How well do first-principles methods describe C10H10Cl2 (P21)?

Volume
- calculated, r²SCAN+rVV10: 9.86 Å³/atom
- measured: 10.33 Å³/atom (150 K, diffraction)